Crystal & Space group & Case & Theory & Computed smallest direct gap [eV] & experiment \\
\hline
ordered In$_{0.5}$Ga$_{0.5}$P$_{0.5}$As$_{0.5}$ & P3m1 & - & SCAN & 0.606 & - \\
PbCsBr$_{2}$I & Pmmm & - & HSE06@PBE & 3.298 & - \\
β-Pb$_{3}$P$_{2}$O$_{8}$ & R$\bar{3}$m & +2% biaxial strain in the (11-20) plane & HSE06@PBE & 4.702 & - \\
ordered Mg$_{0.5}$Zn$_{0.5}$O & P3m1 & - & PBEsol & 1.692 & Mg0.5Zn0.5O (alloy, P63mc): band gap = 4.5 eV (film) \\
ordered NaTa$_{0.5}$Nb$_{0.5}$O$_{3}$ & R3 & +2% biaxial strain in the (0001) plane, other dimensions held & HSE06@PBE & 4.583 & - \\
SrPbHf2O6 & P4/mmm & - & PBEsol & 3.236 & - \\
TiO$_{2}$ & P4$_{2}$/nmc & on the lattice of ZrO2 & GW (G₀W₀@PBE) & 3.119 & unstrained TiO2 (anatase, I41/amd): smallest direct gap = 3.5 eV \\
TiCa$_{2}$GeN$_{4}$ & I$\bar{4}$ & -3% biaxial strain in the (001) plane & PBE & 2.716 & - \\